Computed values

Within optB88-vdW, Rb₂AgInF₆ in Fm3̄m is found to have a theoretical lowest direct bandgap of 1.698 eV.

Within DFT (PBE), HfNbGe₂Si₂ in C2 (uniaxial [010] strain of -0.5%) is found to have a near-Fermi-level density of states (DOS, window half-width ≈ 0.2 eV) of 0.283 states/eV per atom, a strain energy per atom of 0.351 meV per atom and a uniaxial normal stress (compression negative) of -1.265 GPa.

Ti₄CN₃ in C2/m (+1.6% [100] uniaxial strain, lateral dimensions fixed) was studied in GFN1-xTB (tight binding), where its strain energy per atom equals 3.540 meV per atom and its uniaxial normal stress (compression negative) equals 6.061 GPa.

Hf₂Zr₃Al in R32 was studied in WC, where its near-Fermi-level density of states (DOS, window half-width ≈ 0.2 eV) equals 0.894 states/eV per atom.

MgNb2O6 in P-421m was studied in DFT (PBEsol) (remark: doubtful), where its average electron effective mass equals 1.26 m_e.

W₃Ag in P2/m (+2% (010) biaxial strain) was studied in AM05, where its volume equals 16 A^3/atom.

ZnSiN₂ in R3m was studied in PET-OMAD-S (machine-learned potential), where its K_0 equals 182 GPa.

KTi2TaO6 in P4mm (on the lattice of KSc2TaO6) was studied in HSEsol, where its maximum local spin moment equals 1.200 μ_B.

BiGaO3 in I4/mcm (on the lattice of BiAlO3) was studied in hybrid DFT (HSE06), where its theoretical lowest direct bandgap equals 2.680 eV.

Within DFT (PBE), MgSnSeTe in Ima2 is found to have a volume of 28 A^3/atom.

CoPtNi₂Al₄ in I4/mmm was studied in r2SCAN+rVV10, where its near-Fermi-level density of states (DOS, window half-width ≈ 0.2 eV) equals 0.341 states/eV per atom, its spin polarization near the Fermi level equals -12.43 % and its maximum local spin moment equals 1.357 μ_B.

MnFePtNi in Pmmm (+0.8% (010) biaxial strain) was studied in DFT (PBE), where its maximum first-shell Pt–neighbour separation r_max equals 2.673 Å and its out-of-plane strain normal to (010) equals -1.143 %.

Within DFT (PBE), Mn₄Te₃Se in R3̄m (uniaxial [0001] strain of +0.75%) is found to have a total magnetic moment per atom of 0.0 Bohr magnetons per atom.

Within LAK, Al₃GaSb₂As₂ in Fmm2 (+1.6% biaxial strain parallel to (001), zero out-of-plane strain) is found to have an average electron effective mass of 0.17 m_e.

monoclinic WO₃ in P2₁/c (-1% (001) biaxial strain) was studied in DFT (PBEsol), where its unit-cell parameter a equals 7.539 Å, its length of lattice vector b equals 7.423 Å, its lattice constant c equals 7.743 Å, its mass density equals 7.109 g/cc, its ⟨d_NN⟩ equals 1.810 Å and its minimum first-shell coordination distance d_min of O equals 1.782 Å. As measured, WO3 (monoclinic, P21/c) has a = 7.297, b = 7.528, c = 7.68 Å (powder, P21/n setting, XRD Rietveld refinement, on the paper's own axes). As measured, unstrained WO3 (P21/c) has a density of 7.16 g/cm³.

AsFeO3 in R3m (+6.75% shear strain between [1-100] and [0001]) was studied in DFT (PBE), where its ⟨d_NN⟩ equals 1.865 Å, its minimum first-shell coordination distance d_min of O equals 1.844 Å and its maximum first-shell O–neighbour separation r_max equals 1.942 Å.